{"compound": "AcScTeO6", "space_group": "P312", "method": "HSE06 hybrid DFT", "theoretical Eg (direct) [eV]": 4.79, "theoretical band gap in the presence of spin-orbit coupling [eV]": 4.72, "theoretical lowest direct energy gap with spin–orbit effects [eV]": 4.72}
{"compound": "PtSc7Cl12", "space_group": "R-3", "method": "HSE06 hybrid DFT", "theoretical Eg (direct) [eV]": 1.28, "theoretical band gap in the presence of spin-orbit coupling [eV]": 1.19}
{"compound": "CmTaO4", "space_group": "C2/c", "method": "HSE06 hybrid DFT", "theoretical Eg (direct) [eV]": 5.53, "theoretical band gap in the presence of spin-orbit coupling [eV]": 4.88}
{"compound": "MgMn2O4", "space_group": "Cm", "method": "HSE06 hybrid DFT", "theoretical Eg (direct) [eV]": 2.28}
{"compound": "La6RhGe2S14", "space_group": "P1", "method": "HSE06 hybrid DFT", "theoretical Eg (direct) [eV]": 1.70}
{"compound": "LiSr3TaO6", "space_group": "R-3c", "method": "HSE06 hybrid DFT", "theoretical Eg (direct) [eV]": 5.40, "theoretical band gap in the presence of spin-orbit coupling [eV]": 5.39, "theoretical lowest direct energy gap with spin–orbit effects [eV]": 5.39}
{"compound": "arsenopyrite-type FeAsSe", "method": "HSE06 hybrid DFT", "theoretical Eg (direct) [eV]": 1.30, "theoretical band gap in the presence of spin-orbit coupling [eV]": 1.14, "observed": "band gap 0.6 eV (arsenopyrite type, ceramic, thermal gap, from resistivity at 600-900 K, resistivity vs temperature), band gap 0.6 eV (Arrhenius slope of resistivity)"}
{"compound": "GdTbO2Br2", "space_group": "P4mm", "method": "HSE06 hybrid DFT", "remark": "4f levels left out", "theoretical Eg (direct) [eV]": 5.57}